{"compound": "alpha-barium pentafluoroaluminate", "method": "r2SCAN shifted to the HSE06 gap", "RI (long-wavelength limit)": 1.47, "high-frequency dielectric constant": 2.18, "RI at 589 nm": 1.48, "Δn (long-wavelength limit)": 0.009, "Δn(589 nm)": 0.009, "Abbe value": 110}
{"compound": "Na₃OsO₅", "space_group": "P3₁21", "method": "r2SCAN shifted to the HSE06 gap", "RI (long-wavelength limit)": 2.09, "high-frequency dielectric constant": 4.35, "Δn (long-wavelength limit)": 0.106, "Δn(589 nm)": 0.452, "absorption threshold for vertical transitions at α = 1 μm⁻¹ [eV]": 1.99, "calculated absorption onset relative to the band gap [eV]": 0.01}
{"compound": "PbLaO₂(NO₃)", "space_group": "Cm", "method": "r2SCAN+rVV10 shifted to the HSE06 gap", "RI (long-wavelength limit)": 2.00, "high-frequency dielectric constant": 4.02, "RI at 589 nm": 2.06, "Δn (long-wavelength limit)": 0.167, "Δn(589 nm)": 0.180, "Abbe value": 23}
{"compound": "Ag₂PdO₂", "space_group": "Immm", "method": "r2SCAN shifted to the HSE06 gap", "RI (long-wavelength limit)": 2.86, "high-frequency dielectric constant": 8.19, "RI at 589 nm": 3.26, "Δn (long-wavelength limit)": 0.176, "Δn(589 nm)": 0.293, "absorption threshold for vertical transitions at α = 1 μm⁻¹ [eV]": 2.42}
{"compound": "YF₃ (yttrium trifluoride)", "space_group": "P6₃/mmc", "method": "r2SCAN shifted to the HSE06 gap", "RI (long-wavelength limit)": 1.59, "high-frequency dielectric constant": 2.53, "RI at 589 nm": 1.60, "Δn (long-wavelength limit)": 0.004, "Δn(589 nm)": 0.004, "Abbe value": 96, "experiment": "YF3 (Pnma): refractive index = 1.46 (at 2500 nm), electronic permittivity = 2.397 (along b, 295 K, polarized infrared reflectance)"}
{"compound": "Mg₃ZnO₄", "space_group": "Cm", "method": "r2SCAN shifted to the HSE06 gap", "RI (long-wavelength limit)": 1.70, "high-frequency dielectric constant": 2.88, "RI at 589 nm": 1.73, "Δn (long-wavelength limit)": 0.013, "Δn(589 nm)": 0.015, "Abbe value": 36}
{"compound": "Hf₂ON₂", "space_group": "C2/c", "method": "r2SCAN shifted to the HSE06 gap", "RI (long-wavelength limit)": 2.52, "high-frequency dielectric constant": 6.37, "RI at 589 nm": 2.64, "Δn (long-wavelength limit)": 0.119, "Δn(589 nm)": 0.139, "Abbe value": 17}
{"compound": "Rb₂MnTeO₆", "space_group": "P-31c", "method": "r2SCAN+U shifted to the HSE06 gap", "RI (long-wavelength limit)": 1.92, "high-frequency dielectric constant": 3.68, "RI at 589 nm": 1.98, "Δn (long-wavelength limit)": 0.114, "Δn(589 nm)": 0.141, "Abbe value": 19}
{"compound": "Y₂GeMoO₈", "space_group": "I-4", "method": "r2SCAN shifted to the HSE06 gap", "RI (long-wavelength limit)": 2.08, "high-frequency dielectric constant": 4.33, "RI at 589 nm": 2.14, "Δn (long-wavelength limit)": 0.098, "Δn(589 nm)": 0.114, "Abbe value": 27}
{"compound": "C₆H₁₆In₂N₂Se₅", "space_group": "C2/c", "method": "r2SCAN+rVV10 shifted to the HSE06 gap", "RI (long-wavelength limit)": 2.04, "high-frequency dielectric constant": 4.15, "RI at 589 nm": 2.12, "Δn (long-wavelength limit)": 0.145, "Δn(589 nm)": 0.164, "Abbe value": 15}
{"compound": "K₂PbTe₃O₁₂", "space_group": "R-3m", "method": "r2SCAN shifted to the HSE06 gap", "RI (long-wavelength limit)": 1.87, "high-frequency dielectric constant": 3.49, "RI at 589 nm": 1.92, "Δn (long-wavelength limit)": 0.003, "Δn(589 nm)": 0.008, "absorption threshold for vertical transitions at α = 1 μm⁻¹ [eV]": 3.27}
{"compound": "BiTaO₄ (bismuth tantalate)", "space_group": "Pnc2", "method": "r2SCAN shifted to the HSE06 gap+SOC", "RI (long-wavelength limit)": 2.31, "high-frequency dielectric constant": 5.34, "RI at 589 nm": 2.40, "Δn (long-wavelength limit)": 0.225, "Δn(589 nm)": 0.264, "Abbe value": 20}
{"compound": "Na₃Li₃ZnF₈", "space_group": "R-3m", "method": "r2SCAN shifted to the HSE06 gap", "RI (long-wavelength limit)": 1.37, "high-frequency dielectric constant": 1.88, "RI at 589 nm": 1.38, "Δn (long-wavelength limit)": 0.002, "Δn(589 nm)": 0.002, "Abbe value": 110}
{"compound": "Cs₂OsCl₆ (caesium hexachloroosmate(IV))", "space_group": "I4/mmm", "method": "r2SCAN+rVV10 shifted to the HSE06 gap", "RI (long-wavelength limit)": 1.91, "high-frequency dielectric constant": 3.66, "RI at 589 nm": 1.92, "Δn (long-wavelength limit)": 0.026, "Δn(589 nm)": 0.192, "absorption threshold for vertical transitions at α = 1 μm⁻¹ [eV]": 1.68}
{"compound": "TlCr(SO4)2", "space_group": "P-3", "method": "r2SCAN+U shifted to the HSE06 gap", "RI (long-wavelength limit)": 1.75, "high-frequency dielectric constant": 3.08, "RI at 589 nm": 1.78, "Δn (long-wavelength limit)": 0.008, "Δn(589 nm)": 0.008, "Abbe value": 41}
{"compound": "BaSi₂TeO₈", "space_group": "C2/m", "method": "r2SCAN shifted to the HSE06 gap", "RI (long-wavelength limit)": 1.70, "high-frequency dielectric constant": 2.90, "RI at 589 nm": 1.72, "Δn (long-wavelength limit)": 0.064, "Δn(589 nm)": 0.073, "Abbe value": 47}